Calculated properties

When TiTaAl2 in #10 is calculated with PET-MAD-S 1.6 (machine-learned potential) (remark: without LO-TO splitting), the highest Γ-point phonon frequency is 341 1/cm.
When WC-type MoP (+2.4% strain along the [1-100] axis, no transverse cell relaxation) is calculated with PBEsol, the minimum optical phonon frequency ω_min at the Γ point (imaginary modes negative) is 391.9 1/cm.
When Al4PN2Sb in P-4m2 is calculated with MACE-MPA-0 (machine-learned potential), the elastic stiffness coefficient c44 is 54.53 GPa, the Poisson's ratio (Hill) is 0.337, the longitudinal sound velocity v_l (polycrystalline) is 6.845 km s⁻¹, the transverse sound velocity v_t of the polycrystalline aggregate is 3.392 km s⁻¹ and the θ_D from elastic constants is 447.1 K.
When NiSiGe in #31 is calculated with LDA, the mean density of states in a window of roughly ±0.2 eV centred on E_F is 0.337 states/eV per atom.
We ran BEEF-vdW on ScNi4Al in Cmmm (remark: without LO-TO splitting) and found that its highest Γ-point phonon frequency is 438 1/cm.
We ran rVV10 on 3R-MoSe2 in R3m and found that its minimum optical phonon frequency ω_min at the Γ point (imaginary modes negative) is 157.9 1/cm, its average lattice thermal conductivity at 300 K is 26.16 W/(m K), its lattice thermal conductivity κ_⊥ (normal to c) at 300 K is 37.64 W/(m K) and its mean phonon thermal conductivity κ_ph at 300 K, excluding phonon-isotope scattering is 28.37 W/(m K). Experimentally, MoSe2 (P63/mmc) has a thermal conductivity of 35 W/(m K) (in the basal plane, 295 K, time-domain thermoreflectance) and a thermal conductivity of 30 W/(m K) (in the basal plane, 295 K, frequency-domain magneto-optical Kerr effect).
We ran PBEsol on cubic BaF2 in #225 ((110) biaxial strain, ε_∥ = +1.6%, ε_⊥ = 0) (remark: without LO-TO splitting) and found that its highest Γ-point phonon frequency is 232 1/cm. Measurements on unstrained BaF2 (fluorite, Fm-3m) find a highest zone-centre phonon of 240.9 cm⁻¹ (single crystal, 300 K, Raman spectroscopy).
We ran PBEsol on YScAl2N4 in C2/m and found that its ΔH_f is -1.52 eV per atom.